Calculated properties

| compound | space group | system | measured | functional | remark | mean atomic volume [A^3/atom] |
|---|---|---|---|---|---|---|
| Cu3Ga | Fm-3m | - | - | PBEsol | - | 12.0 |
| Zn2Lu3Y3N2 | #166 | - | - | PET-OMat-S (machine-learned potential) | - | 20.9 |
| BaSrRhH5 | Imm2 | -2.4% uniaxial strain along [100] | - | PBEsol | - | 14.4 |
| NiPdPtFe5 | #71 | - | - | MACE-MPA-0 (machine-learned potential) | - | 12.9 |
| AgCuAl2S4 | I-42m | +1% biaxial strain in the (001) plane | - | HSE06 | - | 20.0 |
| alpha-cristobalite SiO2 | #92 | - | volume 14.36 Å³/atom (301 K, diffraction) | SevenNet-0 (machine-learned potential) | - | 15.4 |
| C12H12O4 | #12 | at 1.5 GPa | C12H12O4 (C2/m) at ambient pressure: volume 9.20 Å³/atom (293 K, diffraction) | r2SCAN+D4 | - | 7.9 |
| Ga5BP4Sb2 | #25 | - | - | r2SCAN | - | 21.1 |
| SnGe4S2Te3 | #8 | - | - | SevenNet-l3i5 (machine-learned potential) | - | 26.6 |
| CsPH | #1 | - | - | SevenNet-0 (machine-learned potential) | doubtful: it relaxed to a cell whose proportions differ from the given one's by over 8% | 34.7 |
| BAl3P4 | #38 | - | - | PBEsol | - | 18.1 |
| SnHf2SSe5 | #156 | -2% biaxial strain parallel to (0001) | - | r2SCAN+D3(BJ) | - | 24.3 |
| Sb4SSe3Te2 | R3m | - | - | r2SCAN+D3(BJ) | - | 28.3 |
| Pd2Ba2TeSeO12 | #5 | - | - | PBEsol | - | 14.6 |
| Xe | Fm-3m | started as fcc | - | r2SCAN+D4+SOC | - | 62.2 |
| Hg2PbTe3 | #164 | - | - | MACE-MPA-0 (machine-learned potential) | - | 31.2 |